Calculated properties

Compound	Space group	Case	Theory	Conduction-electron plasma energy [eV]	expt.
Rb2Nb3W3O14F4	Pmm2	-	r2SCAN, from the optical spectrum	2.55	-
Na3IrB	P4/nmm, no. 129	-	r2SCAN, from the optical spectrum	4.29	-
KB4N4	R3m, no. 160	-	r2SCAN+rVV10, from the optical spectrum	2.58	-
RbNi2F6	Fd-3m, no. 227	-	r2SCAN, from the optical spectrum	1.63	-
Ca2P	R-3m, no. 166	-	r2SCAN, from the optical spectrum	2.07	-
ZrN	P63/mmc	wavelength: 800, thickness: 10	PBEsol, from the optical spectrum	5.20	ZrN (Fm-3m): plasma energy = 7.35 eV (film, 295 K, Drude-Lorentz fit to published optical spectra)
La2MgNS2	P-3m1, no. 164	-	r2SCAN+rVV10, from the optical spectrum	3.06	-
B2 NiGa	-	wavelength: 633, thickness: 10	r2SCAN, from the optical spectrum	7.38	-